r2SCAN run on Cu2HfSc (P4/mmm, tetragonal) finished: lowest optical phonon at the zone centre (negative if imaginary) = 106.3 cm⁻¹
PBE run on zinc blende gallium phosphide (F-43m, cubic) finished: Poisson's ratio (Hill average) = 0.225, Vickers hardness (empirical estimate) = 7.747 GPa, longitudinal speed of sound in a polycrystal = 6.010 km/s, transverse speed of sound in a polycrystal = 3.578 km/s, elastic Debye temperature = 428.4 K; vs experiment: Poisson's ratio = 0.305 (298 K), Knoop hardness = 9.45 GPa (25 g load, varies by ±1550 MPa with indenter orientation), longitudinal speed of sound = 6.32 km/s (298 K), transverse speed of sound = 3.75 km/s, Debye temperature = 446 K (300 K)
HSE06@PBE run on Al4GaP5 (Imm2, orthorhombic), at the lattice parameters of GaAl4As5 finished: theoretical smallest direct gap = 2.510 eV
PBE run on GeSiO4 (Cmmm, orthorhombic), at 6 GPa finished: lowest optical phonon at the zone centre (negative if imaginary) = 176.7 cm⁻¹, mean electronic relative permittivity = 3.867, long-wavelength refractive index (mean over directions) = 1.966
PBE run on TiZrNbO6 (P3m1, trigonal) finished: volume = 10.4 Å³/atom
r2SCAN run on MnFeNi6 (P4/mmm) finished: net moment = 1.37 μB/atom
GFN1-xTB (tight binding) run on MoWS4 (R3m, rhombohedral), biaxially strained by +1.5% in the (0001) plane (remark: doubtful: it relaxed to a cell whose proportions differ from the given one's by over 8%) finished: hole mass (harmonic mean over directions) = 0.610 m_e, energy relative to the unstrained cell = 5.039 meV/atom, mean in-plane stress, positive in tension = 3.060 GPa
rSCAN run on hexagonal tungsten carbide finished: density of states within about 0.2 eV of the Fermi level = 0.129 states/eV per atom
PBEsol run on FeB-type lanthanum monosilicide finished: energy of formation = -0.78 eV/atom; vs experiment: formation enthalpy = -130 kJ/mol (298 K)
PET-OMat-S (machine-learned potential) run on Al10MoNb (R-3, rhombohedral), under uniaxial strain of -2% in the [0001] direction finished: energy relative to the unstrained cell = 3.467 meV/atom, uniaxial stress, positive in tension = -3.483 GPa
SevenNet-0 (machine-learned potential) run on In3PSb2 (I4/mmm, tetragonal) finished: volume = 26.7 Å³/atom
PBEsol run on BaMgFeH6 (F-43m) finished: static permittivity = 79.2
r2SCAN run on WIn8SSe6 (P3m1, trigonal), at 1 GPa finished: density of states within about 0.4 eV of the Fermi level = 0.233 states/eV per atom
PBEsol run on Hg2AsCl (P3m1, trigonal) finished: energy of formation = -0.15 eV/atom
LAK run on Ni3Rb2S4 (Fmmm, orthorhombic), under uniaxial strain of -0.75% in the [010] direction (remark: doubtful) finished: hole mass (harmonic mean over directions) = 1.857 m_e
rev-vdW-DF2 run on Ge2Sc2O5 (P-3m1, trigonal) finished: volume = 13.1 Å³/atom
PBEsol run on CoMnLi2P2 (P-4m2, tetragonal), biaxially strained by -1% in the (001) plane finished: lowest optical phonon at the zone centre (negative if imaginary) = 233.7 cm⁻¹
r²SCAN+D3(BJ) run on cadmium (Cd) (R-3m, rhombohedral) finished: volume = 21.5 Å³/atom; vs experiment: Cd (P63/mmc): volume = 21.59 Å³/atom (diffraction)
LDA run on Ni2Pd3PtSi3 (Amm2, orthorhombic), under uniaxial strain of +2% in the [100] direction finished: density of states within about 0.2 eV of the Fermi level = 0.220 states/eV per atom, energy relative to the unstrained cell = 1.754 meV/atom, uniaxial stress, positive in tension = 2.123 GPa
PBEsol run on Sn2AuNi5 (Amm2, orthorhombic) finished: energy of formation = -0.16 eV/atom
PET-OMat-S (machine-learned potential) run on CrPdO2 (R-3m, rhombohedral) (remark: not the ground state) finished: volume = 11.9 Å³/atom
LDA run on Nb5Ge3 (I4/mcm), -4.5% biaxial strain in the (110) plane finished: density of states within about 0.4 eV of the Fermi level = 0.454 states/eV per atom
PBE run on niobium (Nb) (Im-3m, cubic), at 2 GPa finished: bulk modulus = 181 GPa; vs experiment: Nb (bcc, Im-3m) at ambient pressure: bulk modulus = 169 GPa
WC run on NbTa6C7 (R-3m, rhombohedral) finished: density of states within about 0.4 eV of the Fermi level = 0.321 states/eV per atom
LDA (VWN) run on NbTaVC3 (P3m1, trigonal) finished: theoretical band gap = 0.00 eV
r2SCAN run on MoWN2 (P63/mmc, hexagonal), under uniaxial strain of -1.5% in the [0001] direction finished: density of states within about 0.2 eV of the Fermi level = 0.326 states/eV per atom
GW (G0W0 from LDA) run on ZrO2 (P42/nmc), +3.38% shear strain between [110] and [001] finished: theoretical smallest direct gap = 5.908 eV; vs experiment: ZrO2 (tetragonal, P42/nmc): smallest direct gap = 5.87 eV (film, nanostructure, 5 nm layers in Al2O3 nanolaminate, Al2O3 absorption subtracted, optical transmission and reflection)
HSE06@PBE run on Nb4Ta2O15 (Cm, monoclinic) finished: theoretical band gap = 4.67 eV
PBE run on B2 ZnY (Pm-3m, cubic), at 6 GPa finished: density of states within about 0.2 eV of the Fermi level = 1.139 states/eV per atom, mean Fermi velocity = 2.858 10⁵ m/s, Drude plasma energy (mean over directions) = 4.134 eV, resistivity times mean free path, ρλ (mean over directions) = 9.849 10⁻¹⁶ Ω m²
Stillinger-Weber (force field) run on ZnHgTe2 (P3m1, trigonal), under uniaxial strain of +1% in the [0001] direction finished: volume = 31.0 Å³/atom
PBEsol run on Ti2ZrHfSi4 (Pmmm, orthorhombic), at 20 GPa finished: volume = 13.9 Å³/atom
PBEsol run on WMoO6, sheet finished: hole mass (harmonic mean over directions) = 1.183 m_e